## rhombohedral Mg2Cd2Zn3O7 [R3m, no. 160], (0001)-plane biaxial strain: +1.2%
BLYP+D3 results
strain energy: 2.410 meV/atom
half-trace of the in-plane stress tensor (compression negative): 2.092 GPa

## cubic RuO2 [Pa-3, no. 205]
PBEsol results
heat of formation: -1.07 eV/atom
experiment: RuO2 (P42/mnm): formation enthalpy -72.8 kcal/mol (298 K)

## tetragonal Zr3HfO8 [P-4m2, no. 115], biaxially strained by +2.25% in the (001) plane, cell otherwise fixed
PBEsol results
lowest ω_opt(Γ) (< 0 if imaginary): -61.88 1/cm

## antiperovskite Sc3InN [Pm-3m, no. 221]
PET-OMat-S (machine-learned potential) results
mean atomic volume: 17.9 Å³ per atom
experiment: volume 17.60 Å³/atom (diffraction)

## monoclinic BaB2S4 [Cc, no. 9], (100)-plane biaxial strain: +1.2%
HSE06@PBE results
computed direct band gap: 3.761 eV

## SnGeO4 [P-421m]
MACE-MPA-0+D3(BJ) (machine-learned potential) results
mean atomic volume: 10.9 Å³ per atom

## orthorhombic In4GaAs5 [Imm2, no. 44], sheared by +1.5% between the [010] and [100] axes
PET-MAD-S 1.6+D3(BJ) (machine-learned potential) results
strain energy: 0.342 meV/atom
τ_shear: 0.262 GPa

## orthorhombic GeSi7 [Cmm2, no. 35], pressure: 3 GPa
PET-OMAD-S (machine-learned potential) results
mean atomic volume: 20.7 Å³ per atom

## CuPt-ordered Ga2PAs [R3m], +3% uniaxial strain along [0001], other dimensions held
MACE-MPA-0 (machine-learned potential) results
strain energy: 8.275 meV/atom
uniaxial normal stress (compression negative): 3.877 GPa

## trigonal MgCd2ZnO4 [P3m1, no. 156], (0001)-plane biaxial strain: -4.5%
PBEsol results
mean atomic volume: 13.3 Å³ per atom

## rhombohedral ZnSiO3 [R32, no. 155], uniaxial strain ε = -1% along [0001]
PBEsol results
mean strain normal to the load axis: 0.206 %

## rhombohedral Ni3Fe [R-3m, no. 166], uniaxial strain ε = -1% along [11-20]
EAM (force field) results
strain energy: 0.656 meV/atom
uniaxial normal stress (compression negative): -2.023 GPa

## monoclinic SnSi4CGe4 [Cm, no. 8], (001)-plane biaxial strain: -0.8%
LDA results
DOS within ~0.2 eV of EF: 0.084 states/eV per atom

## wurtzite MgTe
PBE results
mean atomic volume: 34.4 Å³ per atom
experiment: volume 32.42 Å³/atom (diffraction)

## trigonal Tl2As2SnS6 [P-3, no. 147], (0001)-plane biaxial strain: -2.4%
PBE results
strain energy: 8.634 meV/atom
half-trace of the in-plane stress tensor (compression negative): -2.026 GPa

## trigonal InGa5As6 [P3m1, no. 156], uniaxial strain ε = -3% along [0001]
PBEsol results
strain energy: 8.654 meV/atom
uniaxial normal stress (compression negative): -4.056 GPa

## trigonal MgZn5Se3Te3 [P3m1, no. 156], sheared by +3.38% between the [11-20] and [0001] axes
PBE+U results
remark: doubtful: the differences between the cells may be largely numerical noise or rounding
average electron effective mass: 0.13 m₀

## SnGeBi4Te8, sheet, +2% uniaxial strain along a shortest lattice vector
HSE06 results
electron affinity χ: 4.31 eV

## h-BN [P63/mmc, no. 194], uniaxial strain ∥ [1-100]: +2%, transverse dimensions constant
r2SCAN+rVV10 results
average electron effective mass: 0.53 m₀

## trigonal Zn3SeTe2 [P3m1, no. 156]
Stillinger-Weber (force field) results
compression modulus: 69 GPa

## hexagonal Mn2SeTe [P-6m2, no. 187], uniaxial strain ε = -1.2% along [0001]
SevenNet-l3i5 (machine-learned potential) results
mean atomic volume: 21.4 Å³ per atom

## hexagonal CdS [P63mc, no. 186], constrained to the HgS lattice
PBE results
mean nearest-neighbour (NN) spacing: 2.598 Å
⟨dNN⟩ (Cd site, 4-fold coordination): 2.600 Å

## La3Mg [Pm-3m]
PBEsol results
mean atomic volume: 31.7 Å³ per atom

## CsCl-type TiRu
PBEsol results
DOS within ~0.2 eV of EF: 0.265 states/eV per atom
G_VRH: 119.5 GPa
isotropic Young's modulus in the Voigt–Reuss–Hill (VRH) scheme: 307.1 GPa
elastic stiffness coefficient c11: 456.0 GPa
elastic stiffness coefficient c12: 129.0 GPa
elastic stiffness coefficient c44: 96.67 GPa

## AlSe, two-dimensional crystal, uniaxial Δa/a0 = +1.5%, with a the shortest lattice vector
LDA results
average electron effective mass: 0.34 m₀

## Al2NP [P-4m2], +2.4% biaxial strain in the (110) plane
r2SCAN results
lowest ω_opt(Γ) (< 0 if imaginary): 215.8 1/cm

## monoclinic RhCuAl2 [P2/m, no. 10]
MACE-MPA-0 (machine-learned potential) results
lowest ω_opt(Γ) (< 0 if imaginary): 98.12 1/cm

## Sb2O2ClBr, two-dimensional crystal, uniaxial ΔL/L0 = +4.8% along the in-plane direction orthogonal to a shortest lattice vector
PBEsol results
computed direct band gap: 1.786 eV

## trigonal Hf2S3Se [P3m1, no. 156], sheared by +3.38% between the [0001] and [11-20] axes
LDA results
mh* (harmonic average over directions): 0.285 m₀

## rhombohedral Sc2Cl3Br3 [R3, no. 146]
SevenNet-0+D3(BJ) (machine-learned potential) results
elastic stiffness coefficient c44: 3.42 GPa
Poisson's ratio from the Hill-averaged bulk and shear moduli: 0.245

## orthorhombic Ta2SiGe [Pmmm, no. 47]
r2SCAN results
mean atomic volume: 16.2 Å³ per atom

## NiAs-type MoN [P63/mmc]
PET-OMat-S (machine-learned potential) results
heat of formation: -0.23 eV/atom
experiment: MoN (phase not stated): formation enthalpy -70 kJ/mol